DFT results

## Pt3Au2 (space group R-3m)
r²SCAN results
volume: 16.1 Å³ per atom

## Gd12Ga4O23 (space group Pm)
r²SCAN results
volume: 14.2 Å³ per atom

## Li3Cu3Zn2Al6S14 (space group C222)
HSE06 results
volume: 19.2 Å³ per atom

## CeTh7O16 (space group C2/m)
r²SCAN results
volume: 14.5 Å³ per atom

## CuGa2(SeO3)4 (space group P21/c)
r2SCAN+U+rVV10 results
volume: 13.5 Å³ per atom

## Ag4HgGe2S7 (space group Cc)
r2SCAN+rVV10 results
volume: 22.2 Å³ per atom
experiment: volume = 22.32 Å³/atom (diffraction)

## Zr2CO (space group P4/mmm)
r²SCAN results
volume: 12.5 Å³ per atom

## Ruddlesden–Popper SrDy2Al2O7
r²SCAN results
volume: 11.0 Å³ per atom